PBEsol gives wurtzite magnesium monosulfide (P6$_{3}$mc, No. 186) a volume of 22.5 Å^3/atom. In the lab, MgS (Fm-3m) shows a volume of 17.61 Å³/atom (diffraction).
PBEsol predicts that a freestanding sheet of PtAsF (uniaxial strain ε$_{yy}$ = +0.75%, y in-plane and ⊥ shortest lattice vector) (remark: doubtful) has a conduction band minimum below the vacuum level of 4.22 eV.
r²SCAN+D4 gives ordered In$_{0.5}$Ga$_{0.5}$S$_{0.5}$Se$_{0.5}$ (Pm, No. 6) a theoretical electronic band gap of 1.12 eV.
PBEsol gives SnSi$_{5}$C$_{6}$ (P3m1, No. 156) (ε_[0001] = -1.5%, uniaxial) a unit-cell parameter a of 3.164 angstrom, a lattice constant c of 15.34 angstrom, a ρ$_{calc}$ of 4.135 g/cc, a mean nearest-neighbor separation of 1.881 angstrom, a minimum first-shell coordination distance d$_{min}$ of Si of 1.826 angstrom and a longest center-to-vertex distance in the Si coordination polyhedron of 1.924 angstrom.